Calculated properties

* LiGaSSe (space group P3m1, no. 156), ε_biax = -2% in the (0001) plane: DFT (LDA) electronic DOS in a window of about ±0.2 eV centered on the Fermi energy 0.229 states/eV per atom, strain energy per atom 4.354 meV per atom, average of the two in-plane principal stresses (tension taken as positive) -1.799 GPa
* iron selenide FeSe (space group P4/nmm, no. 129), [110] axis strained uniaxially by -1.5%: DFT (PBE) (remark: doubtful) electronic DOS in a window of about ±0.2 eV centered on the Fermi energy 0.774 states/eV per atom, mean Fermi velocity ⟨vF⟩ 2.427 10⁵ m/s
* hafnium vanadium selenide HfVSe4 (space group R-3m, no. 166): SCAN (remark: doubtful) electronic DOS in a window of about ±0.2 eV centered on the Fermi energy 0.158 states/eV per atom, spin polarization near the Fermi level 1.75 %
* Hf3Zr3C2N2 (space group Pm, no. 6): DFT (r2SCAN) electronic DOS in a window of about ±0.2 eV centered on the Fermi energy 0.532 states/eV per atom
* scandium hydride ScH2 (space group Fm-3m, no. 225), with the lattice vectors of LuH2: DFT (LDA) electronic DOS in a window of about ±0.2 eV centered on the Fermi energy 0.271 states/eV per atom, mean Fermi velocity ⟨vF⟩ 5.063 10⁵ m/s
* Ta-Mo-Cu-Al compound TaMoCuAl5 (space group P4/mmm, no. 123): DFT (LDA) electronic DOS in a window of about ±0.2 eV centered on the Fermi energy 0.429 states/eV per atom
* iron boride FeB (space group Pnma, no. 62), ε_biax = -2% in the (010) plane: DFT (PBEsol) electronic DOS in a window of about ±0.2 eV centered on the Fermi energy 0.814 states/eV per atom, spin polarization near the Fermi level -79.90 %, highest spin magnetic moment among all atomic sites 1.111 Bohr magnetons, average of the two in-plane principal stresses (tension taken as positive) -6.134 GPa; vs lab value: unstrained FeB (Pnma): ordered moment = 1.1 μB (for Fe, 4 K, magnetisation)
* YCI, 2D sheet: DFT (PBEsol) electronic DOS in a window of about ±0.2 eV centered on the Fermi energy 0.297 states/eV per atom
* HfPtSe2Te2 (space group P2/m, no. 10), under an applied pressure of 6 GPa: DFT (PBE) electronic DOS in a window of about ±0.2 eV centered on the Fermi energy 0.292 states/eV per atom
* Ag-Cu-Al compound Ag4CuAl5 (space group P-6m2, no. 187), under an applied pressure of 1.5 GPa: DFT (PBEsol) electronic DOS in a window of about ±0.2 eV centered on the Fermi energy 0.253 states/eV per atom
* tungsten molybdenum selenide WMo3Se12, 2D sheet: revPBE electronic DOS in a window of about ±0.2 eV centered on the Fermi energy 0.416 states/eV per atom
* Y-Pd-Zn-Sn compound Y2PdZnSn4 (space group P4/mmm, no. 123), with the lattice vectors of Y2PdCdSn4: DFT (LDA) electronic DOS in a window of about ±0.2 eV centered on the Fermi energy 0.442 states/eV per atom
* W-Ti compound WTi2 (space group I4/mmm, no. 139): optB88-vdW electronic DOS in a window of about ±0.2 eV centered on the Fermi energy 1.692 states/eV per atom, mean Fermi velocity ⟨vF⟩ 2.779 10⁵ m/s
* La-Hf-Pt compound LaHfPt2 (space group Amm2, no. 38): DFT (LDA) electronic DOS in a window of about ±0.2 eV centered on the Fermi energy 0.618 states/eV per atom, mean Fermi velocity ⟨vF⟩ 4.430 10⁵ m/s
* GaNi3 (space group Pm-3m): DFT (PBEsol) electronic DOS in a window of about ±0.2 eV centered on the Fermi energy 0.921 states/eV per atom, mean Fermi velocity ⟨vF⟩ 2.367 10⁵ m/s, spin polarization near the Fermi level -40.53 %, isotropic shear modulus μ (Hill approximation) 85.75 GPa, Young's modulus E in the Hill approximation 226.4 GPa, elastic stiffness constant C11 271.9 GPa; vs lab value: C11 = 191.1 GPa (rectangular parallelepiped resonance)
* B2 ScAl (space group Pm-3m): DFT (r2SCAN) electronic DOS in a window of about ±0.2 eV centered on the Fermi energy 0.370 states/eV per atom, mean Fermi velocity ⟨vF⟩ 5.032 10⁵ m/s, isotropic shear modulus μ (Hill approximation) 46.37 GPa, Young's modulus E in the Hill approximation 117.0 GPa, elastic stiffness constant C11 99.58 GPa, elastic stiffness constant C12 72.68 GPa